DFT results

Formula, Space group, Case, Theory, Remark, Result, expt.
Zr3BeP2, Pnma, (001) surface, r2SCAN+rVV10, -, WF 4.06 eV, -
intermetallic La2Cu5Ga3, Ibam, -, r2SCAN, -, ΔEf -0.37 eV/atom, -
mercury cadmium platinum telluride Hg7Cd24PtTe32, P2, -, r2SCAN+rVV10, -, maximum local magnetic moment 0.65 μ_B; magnetic polarization J 0.00 T; energetic preference for ferromagnetism over the lowest-lying alternative ordering -16 meV per magnetic atom, -
GeSe2, P42/nmc, -, r2SCAN+rVV10, -, ΔEf -0.27 eV/atom, GeSe2 (phase not stated): formation enthalpy = -93.2 kJ/mol (298.15 K)
ZrCu2SeS2, C2/m, -, DD-r2SCANH with spin-orbit coupling, -, theoretical band gap 1.25 eV, -
CaCu9Sn4, I4/mcm, (001) surface, r2SCAN, -, WF 3.74 eV, -
lanthanum yttrium telluride La4YTe7, Cm, -, r2SCAN+rVV10, -, magnetization M 0.00 μB per atom, -
ZrSiPo, P4/nmm, -, r2SCAN, -, cell volume per atom 24.8 Å³ per atom, -
scandium zinc antimonide Sc5Zn2Sb, I4/mcm, -, r2SCAN+rVV10, -, elongation of the Wulff shape 1; flatness of the Wulff polyhedron 1.15; proportion of the equilibrium particle surface occupied by the dominant facet type 15 %; average surface energy of the equilibrium crystal shape 1.49 J m⁻²; formation energy ΔEf for a 5 nm crystallite -0.300 eV/atom; sphericity of the Wulff shape 0.97, -
γ-V2CoO6, -, (100) face, r2SCAN+U, -, surface energy per unit area 0.68 J m⁻², -
Hg3TeS2, C2, -, r2SCAN+rVV10, -, shear modulus 13 GPa; Young modulus 33 GPa, -
ScTeSe2, Cmcm, -, r2SCAN+D4, -, ΔEf -0.94 eV/atom, -
SrN6, Fddd, -, r2SCANh, -, theoretical lowest direct bandgap 4.92 eV; theoretical band gap including spin-orbit coupling 4.88 eV; ρ_calc 2.74 g/cm3; energy relative to the most stable decomposition products 82 meV per atom, density = 2.73 g/cm³
intermetallic Mn3Co2, R-3m, -, r2SCAN, -, ΔEf -0.13 eV/atom, -
intermetallic Fe2Ir, Cmcm, (010) face, r2SCAN, -, WF 5.01 eV, -
Ruddlesden-Popper Ti2Ca3O7, -, -, HSE06, -, theoretical band gap 4.06 eV, "band gap = 3.94 eV (single crystal, 300 K, optical absorption)"
BiIn7Se20, Cm, -, r2SCAN+rVV10, -, ρ_calc 5.46 g/cm3; energy relative to the most stable decomposition products 76 meV per atom; cohesive energy (E_coh) 3.07 eV/atom, -
CsAsSe3, P21, -, HSE06, -, theoretical band gap 2.15 eV, -
YBi15O24, Pm, -, derived from a search for surface states (r2SCAN), may differ on a face or cut of like energy; a learned potential puts a cut that couldn't be used 0.12 J/m² lower; the crystal distorts in a learned potential, surface-to-bulk band gap ratio (semilocal DFT) 93 %, -
intermetallic Y2MgCu2, P4/mbm, (110) face, r2SCAN, -, surface energy per unit area 1.18 J m⁻², -
L12 Cu3Pd, -, neutral Pd monovacancy (V_Pd), r2SCAN, -, change in total supercell magnetisation on introducing a vacancy 0.00 μ_B, -
Mg(CH5N3)6(BH4)2, R-3, (11-20) face, r2SCAN+rVV10, perhaps lowered by a distortion, surface energy per unit area 0.24 J m⁻², -
holmium cadmium antimonide Ho2CdSb4, P-4m2, -, r2SCAN+rVV10, -, cell volume per atom 27.3 Å³ per atom, -
magnesium aluminum boride MgAl2B28, P1, -, "the study of doping limits (r2SCAN, against HSE06's band edges)", -, "upper limit of the Fermi level under n-type doping, measured down from the CBM 0.24 eV; p-type pinning level E_pin − E_VBM 0.45 eV", -